Computed values

DFT (PBE) predicts that Cd6B2C3O3 (Pmm2, orthorhombic) has a mean atomic volume of 15.0 A^3/atom.

r2SCAN+SOC gives YPb3 (Pm-3m, cubic) a mean atomic volume of 28.7 A^3/atom. Experimentally, it has a volume of 27.89 Å³/atom (diffraction).

DFT (PBEsol) predicts that Lu3ZrN4 (Pm-3m, cubic) has a mean atomic volume of 12.6 A^3/atom.

MACE-MPA-0 (machine-learned potential) gives Ga2Al2GeO8 (C2/m, monoclinic) a mean atomic volume of 10.9 A^3/atom.

PET-OMAD-S (machine-learned potential) predicts that Ti2N2O (Cmc21) (+0.5% uniaxial strain along [100]) has a mean atomic volume of 16.2 A^3/atom.

SevenNet-l3i5 (machine-learned potential) predicts that GaAl3As4 (P2/m) (-1% biaxial strain in the (100) plane) has a mean atomic volume of 18.8 A^3/atom.

PET-MAD-S 1.6+D3(BJ) (machine-learned potential) gives Cd2Zn3SeTe4 (R3m, rhombohedral) (external pressure of 1.5 GPa) a mean atomic volume of 28.4 A^3/atom.

CHGNet 0.3.0 (machine-learned potential) gives Ti4CN3 (Cmmm, orthorhombic) ((001) in-plane biaxial strain of -1%) a mean atomic volume of 9.6 A^3/atom.

PBE+D3(BJ) predicts that ordered GaTe0.5Se0.5 (P-6m2, hexagonal) (external pressure of 1 GPa) has a mean atomic volume of 26.3 A^3/atom.

PET-MAD-S 1.6 (machine-learned potential) predicts that ZrSi5C3Ge3 (P3m1, trigonal) has a mean atomic volume of 14.7 A^3/atom.

PET-OMAD-S (machine-learned potential) gives ordered W0.5Mo1.5N (Cm, monoclinic) ((001) in-plane biaxial strain of -1.5%) a mean atomic volume of 11.7 A^3/atom.

PBEsol+D3 predicts that Ga3Al2P5 (R3m) has a mean atomic volume of 20.3 A^3/atom.

SevenNet-l3i5 (machine-learned potential) gives LaAgO3 (Pm-3m, cubic) (external pressure of 5 GPa) a mean atomic volume of 13.5 A^3/atom.

PET-MAD-S 1.6 (machine-learned potential) gives IrRh2 (P-3m1, trigonal) ((0001) in-plane biaxial strain of -2.4%) a mean atomic volume of 13.4 A^3/atom.

DFT (PBE) predicts that wolframite-type ScTaO4 (-1% uniaxial deformation along [100]) has a mean atomic volume of 11.9 A^3/atom.

DFT (PBEsol) gives MoN (P63/mmc, hexagonal) (-0.8% uniaxial deformation along [0001]) a mean atomic volume of 9.8 A^3/atom. When unstrained MoN (P63mc) is measured, the volume is 10.01 Å³/atom (diffraction).

DFT (PBEsol) gives ScYN2 (P4/mmm, tetragonal) a mean atomic volume of 12.8 A^3/atom.

DFT-LDA predicts that ordered Ge0.25Si0.75O2 (Immm, orthorhombic) has a mean atomic volume of 8.1 A^3/atom.

DFT (PBEsol) predicts that InSnBr3 (Pnma, orthorhombic) has a mean atomic volume of 31.6 A^3/atom.

DFT-LDA predicts that Sr2TiMnO6 (P4/mmm, tetragonal) (+2% uniaxial deformation along [100]) (remark: not the ground state) has a mean atomic volume of 11.1 A^3/atom.

DFT (PBE) predicts that α-Ta2C (P-3m1, trigonal) ((0001) in-plane biaxial strain of -2%) has a mean atomic volume of 13.5 A^3/atom. When unstrained Ta2C (P-3m1) is measured, the volume is 13.77 Å³/atom (293 K, diffraction).

MACE-MPA-0 (machine-learned potential) predicts that ordered Si0.5Sn0.5 (Pmma, orthorhombic) (-1% uniaxial deformation along [010]) has a mean atomic volume of 27.2 A^3/atom.

r2SCAN+rVV10 predicts that ZrPdGe2Si2 (C2, monoclinic) has a mean atomic volume of 16.4 A^3/atom.

SevenNet-0 (machine-learned potential) gives BaSrZr2O6 (Amm2, orthorhombic) ((001) in-plane biaxial strain of +2.4%) a mean atomic volume of 15.6 A^3/atom.